First-principles data

We ran r2SCAN on the (100) surface of MnOs2 in P2/m and found that its electron work function is 4.63 eV.
We ran r2SCAN on the (100) surface of Sc5Ir4Ga in Pmma and found that its electron work function is 3.92 eV.
When C16 O2 Ta5 Zr12 (0001) in #164 is calculated with r2SCAN, the electron work function is 5.33 eV.
When Co1 Mo3 Ti4 (11-26) in #166 is calculated with r2SCAN, the electron work function is 3.62 eV.
We ran r2SCAN on Co1 Fe1 Ti2 (110) in #225 and found that its electron work function is 4.39 eV.
When the (101) surface of NbV2O6 in P42/mnm is calculated with r2SCAN, the electron work function is 5.22 eV.
We ran r2SCAN on Fe3 Ni1 (111) in #65 and found that its electron work function is 4.47 eV.
We ran r2SCAN on the (100) surface of Cu11Au7Si2 in C2 and found that its electron work function is 4.90 eV.
We ran r2SCAN+rVV10 on the (051) surface of OsIr2 in Immm and found that its electron work function is 5.30 eV.
We ran r2SCAN on CsCl-type TiRu (110) and found that its electron work function is 4.52 eV.
In experiments on NbSi2 (P6222), the work function is 4.19 eV (298 K). When C40 NbSi2 (22-43) in #180 is calculated with r2SCAN, the electron work function is 4.40 eV.
We ran r2SCAN on C1 O1 Ti2 (101) in #141 and found that its electron work function is 2.07 eV.
We ran r2SCAN on Cr3Si-type Nb3Sb (221) and found that its electron work function is 3.82 eV.
We ran r2SCAN on N4 Ta2 Zr3 (10-15) in #194 and found that its electron work function is 3.67 eV.
When Pt4 Re1 (231) in #87 is calculated with r2SCAN, the electron work function is 5.34 eV.
We ran r2SCAN on N2 V3 (11-26) in #167 and found that its electron work function is 3.81 eV.
When Ba1 P4 Rh2 (001) in #70 is calculated with r2SCAN, the electron work function is 2.72 eV.
We ran r2SCAN on Au1 Rh1 Sn4 (101) in #123 and found that its electron work function is 4.28 eV.
We ran r2SCAN on Al8 Ni7 Sr1 (0001) in #166 (spin-unpolarized) and found that its electron work function is 2.25 eV.
We ran r2SCAN on C16 CuAl2 (211) and found that its electron work function is 4.19 eV.
Experimentally, Y2C (R-3m) has a work function of 2.9 eV (polycrystal, photoelectron spectroscopy). When the (10-14) surface of Y2C in R-3m is calculated with PBEsol, the electron work function is 2.84 eV.
We ran PBEsol on the (23-1) surface of La5ThAlGe5 in P21/m and found that its electron work function is 3.30 eV.
When As1 Pt1 Y1 (0001) in #187 is calculated with r2SCAN, the electron work function is 2.16 eV.
When Lu2 O7 Sc3 (20-3) in #12 is calculated with r2SCAN, the electron work function is 3.29 eV.